* ScGe3BiTe6 in R3m, no. 160, at 2 GPa: r²SCAN+rVV10 relative change in volume ΔV/V_0 -5.322 %
* InAl4P2As3 in I-4m2, no. 119: r²SCAN+SOC ΔE_f -0.61 eV per atom
* magnesium vanadium oxide Mg2VO3 in Immm, no. 71, -2% strain applied along the [010] axis: PET-OMat-S+D3(BJ) (machine-learned potential) energy relative to the unstrained structure 4.051 meV/atom, uniaxial stress (+ tensile, − compressive) -7.017 GPa
* GeC in P-4m2, no. 115, lattice parameters set to SiC values: DFT-PBEsol D(E) averaged from about 0.2 eV below to about 0.2 eV above E_F 0.302 states/eV per atom
* Zr2Mo2CN3 in Imm2, no. 44, -0.5% strain applied along the [010] axis: PBEsol+DMFT largest paramagnetic-state d-shell local moment at long times 0.218 μB, largest instantaneous d-shell magnetic moment 1.721 μB, m*/m_band 1.189
* ZnInAsSe in R3m, no. 160, under biaxial strain of +3% in the (0001) plane: DFT-HSE06 calculated band gap E_g 0.98 eV
* Sn3GeS4Se4 in P2/m, no. 10: rev-vdW-DF2 ΔE_f -0.36 eV per atom
* cadmium mercury zinc sulfide Cd3Hg2Zn3S8 in P3m1, no. 156: Stillinger-Weber (force field) softest optical mode frequency at q = 0 (negative if unstable) 26.36 cm-1
* Mn-Ni-Pt-Pd compound Mn2Ni4PtPd in Pmmm, no. 47, under biaxial strain of +0.75% in the (001) plane: DFT-PBEsol D(E) averaged from about 0.2 eV below to about 0.2 eV above E_F 1.013 states/eV per atom, DOS spin polarization near E_F 12.34 %, highest spin moment of any atom 3.356 μB, energy relative to the unstrained structure 0.985 meV/atom, average in-plane normal stress (+ tensile, − compressive) 1.885 GPa
* Hf2TiRu in P4/mmm: MACE-MPA-0 (machine-learned potential) bulk elastic modulus 143 GPa
* Ga3In4As4Sb3 in R3m, no. 160, +2% (0001) biaxial strain, out-of-plane dimension fixed: DFT-HSE06 calculated band gap E_g 0.19 eV
* Rb3Cs3Cd6AsP5 in P31m, no. 157, -2.25% uniaxial deformation along [1-100], cell otherwise fixed: DFT-HSE06 calculated band gap E_g 0.84 eV
* silver oxide Ag2O in Fd-3m, no. 227: DFT-HSE06 calculated lowest direct band-gap energy E_dir 2.149 eV [experiment: Ag2O (Pn-3m): band gap = 1.2 eV (approximate value)]
* GaB2NAs2 in P3m1, no. 156: HISS V/N 12.8 Å^3/atom
* titanium zinc gallium germanide Ti10Zn8GaGe in I4/mmm, no. 139: PET-MAD-S 1.6 (machine-learned potential) V/N 15.2 Å^3/atom
* cerium iridium aluminum germanide CeIrAl4Ge2 in P4/mmm, no. 123: mBEEF DOS spin polarization near E_F 61.33 %, highest spin moment of any atom 1.044 μB
* Sc5P4S in I4/mmm, no. 139, at 6 GPa: DFT-PBEsol D(E) averaged from about 0.2 eV below to about 0.2 eV above E_F 0.195 states/eV per atom
* YbBi2O4I in P4/mmm, no. 123: DFT-HSE06 D(E) averaged from about 0.2 eV below to about 0.2 eV above E_F 0.295 states/eV per atom
* Ru6Cd5P in Immm: DFT-r2SCAN D(E) averaged from about 0.4 eV below to about 0.4 eV above E_F 0.796 states/eV per atom, DOS spin polarization near E_F -19.48 %, highest spin moment of any atom 1.181 μB
* B3AlNP3 in Amm2, no. 38: GFN1-xTB (tight binding) Debye temperature from elastic constants 816.3 K
* Cd4GeSiO8 in P2/m: GLLB-SC calculated lowest direct band-gap energy E_dir 2.433 eV
* high-temperature V3O5 in C2/c, no. 15, at 5 GPa: DFT-r2SCAN V/N 9.9 Å^3/atom [experiment: V3O5 (C2/c) at ambient pressure: volume = 10.17 Å³/atom (diffraction)]
* Mn-Ga compound Mn3Ga in Pmm2, no. 25: DFT-r2SCAN ΔE_f -0.03 eV per atom
* YScSe2O6F2 in Pm, no. 6, under biaxial strain of +0.8% in the (010) plane: DFT-r2SCAN (remark: doubtful) m_e* 2.34 mₑ